{"formula": "Ga6AlAs6Sb", "sg": "Cm", "case": "at 2 GPa", "xc": "DFT-PBEsol", "volume [Å³/atom]": 23}
{"formula": "Ni2In-type Rb2S", "xc": "DFT-PBEsol", "volume [Å³/atom]": 32, "lab value": "Rb2S (Fm-3m): volume = 37.31 Å³/atom (diffraction)"}
{"formula": "In2 Ni3 Sb2", "sg": "C2/m, monoclinic", "xc": "DFT-PBEsol", "volume [Å³/atom]": 18}
{"formula": "Pd3 Rb2 Te4", "sg": "Fddd, orthorhombic", "xc": "rev-vdW-DF2", "volume [Å³/atom]": 32}
{"formula": "HfZrO4", "sg": "P21", "xc": "DFT-PBEsol", "volume [Å³/atom]": 11}
{"formula": "Ba2CoB6O12", "sg": "R-3", "xc": "DFT-PBEsol", "volume [Å³/atom]": 11, "lab value": "volume = 11.51 Å³/atom (diffraction)"}
{"formula": "Ni1 Ru1", "sg": "R-3m, rhombohedral", "xc": "DFT (LDA)", "volume [Å³/atom]": 12}
{"formula": "Ag1 Al2 Cu1", "sg": "P2/m, monoclinic", "case": "(001) biaxial strain, ε = -1.2%", "xc": "DFT-r2SCAN", "volume [Å³/atom]": 15}
{"formula": "Ni1 Si4 V1", "sg": "R-3m, rhombohedral", "xc": "DFT-PBEsol", "volume [Å³/atom]": 14}
{"formula": "W3MoO12", "sg": "Pmm2", "xc": "DFT-PBE", "volume [Å³/atom]": 14}
{"formula": "Pt1 Sn4", "sg": "Ccce, orthorhombic", "case": "(001) biaxial strain, ε = -1.2%", "xc": "DFT-r2SCAN", "volume [Å³/atom]": 24, "lab value": "unstrained Pt1 Sn4 (Ccce): volume = 23.39 Å³/atom (diffraction)"}
{"formula": "Al3 As1 In3 P5", "sg": "Pmm2, orthorhombic", "xc": "MACE-MPA-0 (machine-learned potential)", "volume [Å³/atom]": 24}
{"formula": "Ba2ZrTiO6", "sg": "P4/mmm", "case": "at 16 GPa", "xc": "rigid-ion Morse (force field)", "volume [Å³/atom]": 13}
{"formula": "ordered Ge0.25Si0.75C", "sg": "P3m1, trigonal", "case": "(0001) biaxial strain, ε = -0.5%", "xc": "GFN1-xTB (tight binding)", "volume [Å³/atom]": 11}
{"formula": "ordered CuSn0.5Si0.5O3", "sg": "R3, rhombohedral", "xc": "DFT-PBEsol", "volume [Å³/atom]": 10}
{"formula": "C1 Ge1 Sn1 Ta1", "sg": "Pmm2, orthorhombic", "xc": "optB88-vdW", "volume [Å³/atom]": 20}
{"formula": "Al1 O6 Sc3", "sg": "R-3, rhombohedral", "xc": "DFT-r2SCAN", "volume [Å³/atom]": 11}
{"formula": "scheelite-type CaSeO4", "xc": "PET-OMat-S (machine-learned potential)", "volume [Å³/atom]": 13}
{"formula": "Hf2 Mo3 N5", "sg": "R-3m, rhombohedral", "xc": "DFT-PBEsol", "volume [Å³/atom]": 10}
{"formula": "As1 Cu1 F4", "sg": "Cmmm, orthorhombic", "case": "at a pressure of 6 GPa", "xc": "CHGNet 0.3.0 (machine-learned potential)", "remark": "doubtful: it relaxed to a cell whose proportions differ from the given one's by over 8%", "volume [Å³/atom]": 13}
{"formula": "AgAl3", "sg": "Cmmm", "case": "+0.8% uniaxial strain along [010]", "xc": "DFT-PBEsol", "volume [Å³/atom]": 16}
{"formula": "Al1 B6 N7", "sg": "Fmm2, orthorhombic", "case": "at a pressure of 4 GPa", "xc": "SevenNet-l3i5+D3(BJ) (machine-learned potential)", "volume [Å³/atom]": 9}
{"formula": "Fe3 Ga1 P1", "sg": "Pm-3m, cubic", "xc": "PET-OMat-S (machine-learned potential)", "volume [Å³/atom]": 14}
{"formula": "K2Sn2CS", "sg": "P3m1", "xc": "DFT-PBE", "volume [Å³/atom]": 26}